Calculated properties

1. Sr2OTe (P4/nmm), Bi substituting for Te, 1 in 8: HSE06 hybrid DFT calculated largest energy gap near the Fermi level 1.251 eV, calculated energy gap between occupied and unoccupied states 0.731 eV, net spin magnetic moment per cell 1 μB
2. HfSn2S2Se4 (P3m1, no. 156): r2SCAN+D3(BJ) calculated largest energy gap near the Fermi level 0.938 eV, calculated energy gap between occupied and unoccupied states 0.938 eV
3. Cu3Mo2O9 (P-1, no. 2): HSE06 hybrid DFT calculated largest energy gap near the Fermi level 3.140 eV, calculated energy gap between occupied and unoccupied states 3.140 eV, maximum local spin moment 0.760 μB; vs experimental value: Cu3Mo2O9 (monoclinic P2_1/m, P21/m): ordered moment 0.69 μB (for Cu, 1.6 K, neutron powder diffraction)
4. Ca3Y3AgS8 (R-3m, no. 166), neutral Y monovacancy, simulation box of 30 atoms: HSE06 hybrid DFT calculated largest energy gap near the Fermi level 0.890 eV, calculated energy gap between occupied and unoccupied states 0.890 eV, net spin magnetic moment per cell 1 μB, maximum local spin moment 0.258 μB
5. ordered Sn0.5Ge0.5Sb2Te4 (Pm, no. 6), neutral Sb monovacancy (site 3 of 4), simulation box of 28 atoms: MVS calculated largest energy gap near the Fermi level 0.334 eV, calculated energy gap between occupied and unoccupied states 0.000 eV
6. Mg2CuAs2O8 (P-1): SCAN calculated largest energy gap near the Fermi level 2.077 eV, calculated energy gap between occupied and unoccupied states 2.077 eV
7. ordered Sn0.5GeSi1.5N4 (R-3m, no. 166), P on the N site (next to 1 Ge and 3 Si), on 1 of 16 sublattice sites: N12-SX calculated largest energy gap near the Fermi level 1.783 eV, calculated energy gap between occupied and unoccupied states 1.783 eV
8. zinc-blende cadmium telluride (F-43m, no. 216): HSE06 hybrid DFT calculated largest energy gap near the Fermi level 1.685 eV, calculated energy gap between occupied and unoccupied states 1.685 eV; vs experimental value: band gap 1.45 eV (298 K)
9. Cd6SSe2Te3 (P-4m2), neutral Se vacancy, 24-atom cell: HSE06 hybrid DFT calculated largest energy gap near the Fermi level 1.415 eV, calculated energy gap between occupied and unoccupied states 1.415 eV
10. Mg2Zn4S5Te (P3), Al substituting for Mg (4-fold site), 1 in 6: GGA-PBEsol calculated largest energy gap near the Fermi level 2.097 eV, calculated energy gap between occupied and unoccupied states 0.000 eV
11. ordered Sn0.25Ge0.75O2 (C2, no. 5), In on the Ge site (site 2 of 2), on 1 of 6 sublattice sites: HSE06 hybrid DFT calculated largest energy gap near the Fermi level 3.463 eV, calculated energy gap between occupied and unoccupied states 0.287 eV, net spin magnetic moment per cell 1 μB, maximum local spin moment 0.274 μB
12. ordered Mg0.5Zn0.5Se (P1, no. 1), In on the Zn site (site 2 of 3), on 1 of 6 sublattice sites: HSE06 hybrid DFT (remark: doubtful: a missing or small moment may come from starting with too little spin, or none) calculated largest energy gap near the Fermi level 2.093 eV, calculated energy gap between occupied and unoccupied states 0.000 eV, net spin magnetic moment per cell 0.000 μB, maximum local spin moment 0.000 μB
13. HfSn3SSe7 (P3m1), Te substituting for Se (site 4 of 7), 1 in 21: rMS-RPBEl calculated largest energy gap near the Fermi level 0.570 eV, calculated energy gap between occupied and unoccupied states 0.570 eV
14. ordered Ga0.625Al0.375Sb (Cm, no. 8), Te on the Sb site (site 2 of 8), on 1 of 24 sublattice sites: HSE06 hybrid DFT calculated largest energy gap near the Fermi level 0.721 eV, calculated energy gap between occupied and unoccupied states 0.000 eV
15. hexagonal molybdenum ditelluride, vanadium on the Mo site, on 1 of 8 sublattice sites: DSH (remark: doubtful) calculated largest energy gap near the Fermi level 0.252 eV, calculated energy gap between occupied and unoccupied states 0.252 eV; vs experimental value: undoped MoTe2 (2H, P63/mmc): band gap 1.0 eV
16. CuIn5S4Se4 (P-42m, no. 111): HSE06 hybrid DFT calculated largest energy gap near the Fermi level 1.355 eV, calculated energy gap between occupied and unoccupied states 1.355 eV; vs experimental value: CuIn5S4Se4 (phase not stated): band gap 1.3 eV (film, spray-pyrolysed)